Simulation summary

In the lab, YTe (Fm-3m) shows a volume of 28.30 Å³/atom (diffraction). Calculations on rock-salt yttrium monotelluride (space group Fm-3m, No. 225) with PBE yield a volume per atom of 29.3 Å^3/atom.
Calculations on YSc2InN4 (space group R3m, No. 160) with PET-MAD-S 1.6 (machine-learned potential) yield a lowest zone-center optical phonon frequency (negative if imaginary) of 105.8 1/cm.